Calculated properties

TaPtSe4 [P2/m]; r2SCAN; N(E) within ~0.2 eV of EF: 0.512 states/eV per atom
B1 YN, -0.75% axial strain in the [001] direction; MS2; average volume per atom: 14.5 Å³ per atom; vs experiment: unstrained YN (Fm-3m): volume 14.50 Å³/atom (diffraction)
rhombohedral NaNCO [R3m], pressurized to 4 GPa; LDA; minimum optical phonon frequency ω_min at the Γ point (imaginary modes negative): 166.7 cm^-1
cubic molybdenum aluminum fluoride (MoAlF6) [Fm-3m]; MACE-MPA-0 (machine-learned potential); longitudinal wave velocity of the polycrystalline aggregate: 7.009 km/s; transverse acoustic velocity vT in polycrystalline form: 3.636 km/s; Debye temperature from elastic constants: 491.0 K
monoclinic Hg2PbSeTe2 [Cm]; r2SCAN; formation enthalpy: -0.22 eV atom⁻¹
tetragonal PdNi2Sn intermetallic [P4/mmm]; PBEsol; elastic modulus C13: 146.8 GPa; elastic modulus C33: 246.4 GPa; elastic modulus C44: 102.7 GPa; Poisson's ratio (Voigt–Reuss–Hill average): 0.313; longitudinal wave velocity of the polycrystalline aggregate: 5.261 km/s; transverse acoustic velocity vT in polycrystalline form: 2.744 km/s
LaAlGe [P-6m2]; PET-OMAD-S (machine-learned potential); minimum optical phonon frequency ω_min at the Γ point (imaginary modes negative): 36.40 cm^-1
monoclinic Fe7Ni3 intermetallic [C2/m], +2% axial strain in the [001] direction; MACE-MPA-0 (machine-learned potential); ΔE vs. the undeformed cell: 1.328 meV/atom; σ (uniaxial, tension positive): 1.469 GPa
AuCu5 [Pmmn], +1.5% uniaxial strain along [001]; PBEsol; average volume per atom: 12.4 Å³ per atom
vacancy-ordered double perovskite PtCs2Cl6 [Fm-3m], +1.6% strain along the [110] axis, no transverse cell relaxation; WC (remark: doubtful); average electron effective mass: 0.88 m0
orthorhombic Mg2RuPdZn intermetallic [Imm2]; SOGGA11; N(E) within ~0.2 eV of EF: 0.435 states/eV per atom
tetragonal hafnium telluride (Hf3Te) [I-4]; PET-OMAD-S (machine-learned potential); average volume per atom: 21.6 Å³ per atom
tetragonal FePt2Ag intermetallic [P4/mmm]; PBEsol (remark: without LO-TO splitting); highest-frequency Γ mode without LO–TO splitting: 262 cm^-1
monoclinic Sr6LiMgIn4 intermetallic [C2/m], -1% axial strain in the [100] direction; HSE06; N(E) within ~0.4 eV of EF: 0.606 states/eV per atom
orthorhombic indium gallium aluminum phosphide (In3GaAl2P6) [C222]; AM05 (remark: doubtful); average electron effective mass: 0.17 m0
orthorhombic Ru4CuAgPtNi [Pmm2]; r2SCAN; average volume per atom: 13.6 Å³ per atom